HfPd2Au3 intermetallic (space group C2/m) by r2SCAN meta-GGA => E_f -0.4 eV per atom
LaCuO3 (space group R-3c) by r2SCAN+U => E_f -2.3 eV per atom
Dy2Ni2Sb (dysprosium nickel antimonide) (space group P4/mbm) by r2SCAN meta-GGA => E_f -0.7 eV per atom
K2 O6 S2 (space group P321) by r2SCAN meta-GGA => E_f -1.8 eV per atom; vs experimental value: formation enthalpy -413.6 kcal/mol (trigonal)
Mg2Fe3GeSi2N8 (space group P-4) by r2SCAN meta-GGA => E_f -0.7 eV per atom
BaPbV2O7 (space group P21/c) by r2SCAN+rVV10 => E_f -2.7 eV per atom
CdIn2Sn intermetallic (space group P4/mmm) by r2SCAN meta-GGA => E_f 0.1 eV per atom
HfTiO4 (space group I41/a) by r2SCAN meta-GGA => E_f -3.6 eV per atom; vs experimental value: HfTiO4 (orthorhombic alpha-PbO2 type, disordered, Pbcn): formation enthalpy -2034 kJ/mol (powder, 298 K, oxide-melt solution calorimetry with tabulated oxide enthalpies)
B2 H3 N1 O3 (space group P1) by r2SCAN meta-GGA => E_f -1.6 eV per atom
B5 Ge1 Si1 (space group C2) by r2SCAN meta-GGA => E_f 0.0 eV per atom
YPtRh2O6 (yttrium platinum rhodium oxide) (space group Cmmm) by r2SCAN meta-GGA => E_f -1.6 eV per atom
Ga3 La2 O10 Pd10 Pt1 Th4 (space group Cmcm) by r2SCAN meta-GGA => E_f -2.3 eV per atom